Simulation summary

Task: estimate the r2SCAN+D3 result for Ta2SrO6 [Pnma, orthorhombic].
Answer: ΔEf -3.32 eV per atom

Q: What does G0W0@HSE06 give for chalcopyrite AgAlSe2 [I-42d] (on the r2SCAN structure)?
A: The calculated band gap Eg is 2.84 eV.
As measured, it has a band gap of 2.55 eV.

Task: estimate the MS2 result for Na2O [Fm-3m].
Answer: calculated smallest direct gap 2.27 eV

Q: What does vdW-DF3-opt2 give for skutterudite RhAs3?
A: The atomic volume is 19.4 Å3/atom.
In experiments on RhAs3 (Im-3), the volume is 18.86 Å³/atom (diffraction).

Q: What does r2SCAN+D4 give for CaNb2O6 [Pbcn]?
A: The atomic volume is 12.5 Å3/atom.
Measurements on CaNb2O6 (Pbcn) find a volume of 12.41 Å³/atom (diffraction).

Task: estimate the rev-vdW-DF2 result for half-Heusler SnNiZr.
Answer: a-axis length 6.112 Å
As measured, it has a = 6.109 Å (neutron powder diffraction).

Q: What does r2SCANh give for anti-CdI2-type Ta2C?
A: The a-axis length is 3.109 Å and the unit-cell edge length c is 4.925 Å.
When it is measured, a = 3.103, c = 4.938 Å (β, hexagonal).

Q: What does r2SCAN0 give for AlB2-type UB2?
A: The spin moment at the U site is 1.34 Bohr magnetons.